GGA-PBE predicts that hafnium zirconate (HfZrO₄) in Cmmm (ε_biax = +1.5% in the (001) plane) has a mean atomic volume of 13.2 A^3/atom. GFN1-xTB (tight binding) predicts that α-gallia (ε_biax = +1.5% in the (0001) plane) has a mean atomic volume of 10.6 A^3/atom. Experiment gives unstrained Ga2O3 (C2/m) a volume of 10.44 Å³/atom (273 K, diffraction). r²SCAN gives NbW₂Mo in P2/m a mean atomic volume of 16.3 A^3/atom. CHGNet 0.3.0 (machine-learned potential) predicts that SnW₂O₈ in Cmmm has a mean atomic volume of 12.2 A^3/atom. r²SCAN gives KInHf2O6 in P4/mmm (at 5 GPa) a mean atomic volume of 13.0 A^3/atom. DFT-LDA gives SrNbO₂Se in P4/mmm (at a pressure of 15 GPa) a mean atomic volume of 15.2 A^3/atom. PET-MAD-S 1.6+D3(BJ) (machine-learned potential) predicts that Ga₄Te₃Se in P3m1 has a mean atomic volume of 28.7 A^3/atom. GGA-PBEsol gives AuAg2Sn in Pmm2 a mean atomic volume of 18.8 A^3/atom. GGA-PBE gives double perovskite tricalcium tungstate (ε_biax = -0.8% in the (001) plane) a mean atomic volume of 13.1 A^3/atom. In the lab, unstrained Ca3WO6 (P21/c) shows a volume of 12.91 Å³/atom (diffraction). MACE-MPA-0 (machine-learned potential) gives TaNbO₅ in Pm (ε_biax = -0.75% in the (001) plane) a mean atomic volume of 14.2 A^3/atom. PET-MAD-S 1.6 (machine-learned potential) gives GaAlN₂ in P3m1 a mean atomic volume of 10.9 A^3/atom. PET-MAD-S 1.6+D3(BJ) (machine-learned potential) gives titanium orthosilicate (TiSiO₄) in C2/m (-1.5% axial strain in the [010] direction) a mean atomic volume of 9.7 A^3/atom. r²SCAN gives LaGaO3 in Pm-3m a mean atomic volume of 11.7 A^3/atom. Experiment gives LaGaO3 (Pnma) a volume of 11.78 Å³/atom (diffraction). GGA-PBE gives zinc-blende InSb in F-43m a mean atomic volume of 36.5 A^3/atom. Measurements on it find a volume of 34.12 Å³/atom (diffraction). MACE-MPA-0 (machine-learned potential) predicts that Ti₂PdNiSi₄ in Pm (remark: doubtful: it relaxed to a cell whose proportions differ from the given one's by over 8%) has a mean atomic volume of 14.7 A^3/atom. PET-OMAD-S (machine-learned potential) predicts that Ag₅CdPb₂ in Pmm2 has a mean atomic volume of 20.2 A^3/atom. GGA-PBEsol predicts that CsCuMoS₄ in F4̄3m has a mean atomic volume of 36.9 A^3/atom. GGA-PBEsol predicts that Hf₂ZrTiN₄ in P2/m (ε_biax = -0.5% in the (001) plane) has a mean atomic volume of 11.0 A^3/atom. GGA-PBEsol gives CsSnClI2 in P4/mmm (at 2 GPa) a mean atomic volume of 38.7 A^3/atom. GGA-PBEsol predicts that LiCrS₂ in C2/m has a mean atomic volume of 14.9 A^3/atom. Measurements on LiCrS2 (P-3m1) find a volume of 15.57 Å³/atom (diffraction). r²SCAN gives Al6O in R-3m a mean atomic volume of 21.5 A^3/atom. DFT-LDA gives Ti₂NiAl₅ in P2 a mean atomic volume of 14.6 A^3/atom. GGA-PBEsol gives MgSiNSb in P3m1 (+1% uniaxial strain along [0001]) a mean atomic volume of 19.7 A^3/atom. GGA-PBE gives CoNiGeSi in Pm (+2% axial strain in the [001] direction) a mean atomic volume of 12.9 A^3/atom. DFT-LDA predicts that Ge₂STe in R3̄m has a mean atomic volume of 21.8 A^3/atom. PET-OMat-S (machine-learned potential) gives Fe₅CoSe₆ in P3̄m1 (+1.5% axial strain in the [112̄0] direction) a mean atomic volume of 16.5 A^3/atom. revPBE gives thallium tantalum selenide (Tl₃TaSe₄) in I4̄3m a mean atomic volume of 34.2 A^3/atom. PET-OMat-S (machine-learned potential) gives SnSi₇Ge₈ in Pm (ε_biax = +2% in the (100) plane) a mean atomic volume of 23.5 A^3/atom. MACE-MPA-0 (machine-learned potential) predicts that orthorhombic PtSi in Pnma has a mean atomic volume of 15.2 A^3/atom. As measured, it has a volume of 14.79 Å³/atom (diffraction). r²SCAN gives B2 CoFe in Pm3̄m a mean atomic volume of 11.5 A^3/atom. When CoFe (Pm-3m) is measured, the volume is 11.66 Å³/atom (diffraction). GGA-PBEsol predicts that KLiS2 in P63/mmc has a mean atomic volume of 23.2 A^3/atom. GFN1-xTB (tight binding) gives NbMo3S8 in Imm2 (-1.6% uniaxial strain along [100]) a mean atomic volume of 17.1 A^3/atom.